First-principles data

At the HSE06 level, cubic RuCoAl$_2$ (space group Fm$\bar{3}$m) shows a calculated bandgap energy of 0.00 eV. At the PBEsol level, rhombohedral VSiC$_2$ (space group R3m) (with the lattice vectors of MoSiC$_2$) shows a near-Fermi-level density of states (DOS, window half-width ≈ 0.2 eV) of 0.583 states/eV per atom, an average electron speed at the Fermi level of 2.282 10⁵ m/s, an isotropically averaged Drude plasma energy of 3.055 eV, a Drude ħω_p (ab-plane component) of 2.936 eV, an unscreened plasma frequency along c of 3.280 eV and a direction-averaged resistivity scaling figure of merit (ρ$_{0λ}$) of 14.36 10⁻¹⁶ Ω m². According to r²SCAN, trigonal ordered Cd$_{0.5}$Zn$_{0.5}$Se$_{0.25}$Te$_{0.75}$ (space group P3m1) has a cell volume per atom of 30.3 Å3/atom. According to HSE06+D3(BJ), monoclinic TiSnS$_3$Se (space group Pm) (remark: doubtful) has a calculated bandgap energy of 0.30 eV. According to r2SCAN-L, CoGe (space group Pnma) has a near-Fermi-level density of states (DOS, window half-width ≈ 0.4 eV) of 0.851 states/eV per atom. At the HSE06 level, cubic RaSrMgMoO$_6$ (space group F$\bar{4}$3m) shows a calculated E$_g$^dir of 3.608 eV, a G$_{Hill}$ of 77.50 GPa, a Hill Young's modulus E$_H$ of 194.8 GPa, a stiffness matrix element C11 of 214.4 GPa, a stiffness matrix element C12 of 93.40 GPa and a stiffness matrix element C44 of 91.46 GPa. At the PBEsol+DMFT level, orthorhombic CoCuAl$_2$ (space group Cmme) shows a long-time d-shell moment in the paramagnet (maximum over sites) of 0.040 Bohr magnetons, a largest instantaneous d-shell moment m$_{inst}$ of 1.326 Bohr magnetons and a quasi-particle mass in units of the bare band mass of 1.218. At the PET-OMAD-S (machine-learned potential) level, orthorhombic Sc$_3$InYN$_5$ (space group Imm2) shows a ΔE$_f$ of -1.56 eV/atom. According to PBEsol, tetragonal LaEr$_2$In (space group P4/mmm) has an a of 3.582 Å, a density of 8.181 g/cm³ and an avg. NN distance r$_{NN}$ of 3.325 Å. According to HSE06, trigonal InGa$_2$AsSb$_2$ (space group P3m1) (biaxially strained by -1.2% in the (0001) plane) has a near-Fermi-level density of states (DOS, window half-width ≈ 0.2 eV) of 0.041 states/eV per atom. At the r2SCAN+D3(BJ) level, La3LuAu4O4 (space group I4mm) (remark: doubtful: the gap is so narrow that the bands may be inverted) shows an electron effective mass m* of 0.11 m₀. At the LDA level, CuAl5 (space group Pmmm) shows a near-Fermi-level density of states (DOS, window half-width ≈ 0.2 eV) of 0.359 states/eV per atom. According to HSE06, orthorhombic FeCoPt$_2$Ni$_4$ (space group C222) has a near-Fermi-level density of states (DOS, window half-width ≈ 0.4 eV) of 0.311 states/eV per atom, a spin polarisation near the Fermi level of -38.52 %, a maximum atom-resolved spin moment of 3.588 Bohr magnetons and a mixing enthalpy with respect to I$\bar{4}$m2 CoPtNi$_2$ and I$\bar{4}$m2 FePtNi$_2$ of -5.284 meV per atom. At the PBEsol level, tetragonal V$_2$Ru$_3$ (space group I4/mmm) shows a wavenumber of the lowest-lying optical phonon at the Brillouin zone centre (negative if imaginary) of 91.57 cm^-1. At the HSE03 level, rhombohedral La$_2$NiTe (space group R$\bar{3}$m) (with the lattice vectors of La$_2$PtTe) shows a calculated bandgap energy of 0.00 eV. According to PBEsol, KCd2InTeSe3 (space group Cm) (remark: doubtful: the cell and its end members may not have kept one structure) has a mixing enthalpy with respect to I$\bar{4}$2m KCd$_2$InSe$_4$ and I$\bar{4}$2m KCd$_2$InTe$_4$ of -5.404 meV per atom. According to QSGW, tetragonal ordered Mg$_{0.25}$Zn$_{0.75}$O (space group P$\bar{4}$m2) has a calculated bandgap energy of 4.55 eV. Measurements on Mg0.25Zn0.75O (alloy, wurtzite, P63mc) find a band gap of 3.8 eV (film, 300 K, optical absorption). According to r²SCAN, tetragonal AgIrZn$_2$ (space group I$\bar{4}$m2) (with the lattice vectors of MgIrZn$_2$) has an avg. NN distance r$_{NN}$ of 2.664 Å and an average Ag-site bond length (12 nearest neighbors) of 2.735 Å. At the PBEsol level, CsCl2 (space group I4/mmm) (remark: without LO-TO splitting) shows a highest phonon wavenumber at q = 0 (without LO–TO splitting) of 346 cm^-1. According to HSE06, monoclinic CoPtSe$_4$ (space group P2/m) (+3% uniaxial deformation along [010]) has a calculated bandgap energy of 0.00 eV. At the LDA level, triclinic Sc$_3$CuO$_6$ (space group P$\bar{1}$) (biaxially strained by +3% in the (010) plane) shows a calculated E$_g$^dir of 0.670 eV. At the PBEsol level, RaSe2 (space group C2/c) (on the lattice of RaS2) shows a highest Γ-point phonon frequency of the simulation cell of 227.4 cm^-1. At the MS-B86bl level, rhombohedral Ta$_2$B (space group R3m) (remark: doubtful: it includes the strain energy of another functional's geometry) shows a ΔE$_f$ of -0.27 eV/atom. According to LDA, rhombohedral Ba$_2$SrSc$_4$O$_9$ (space group R$\bar{3}$m) has a cell volume per atom of 13.5 Å3/atom.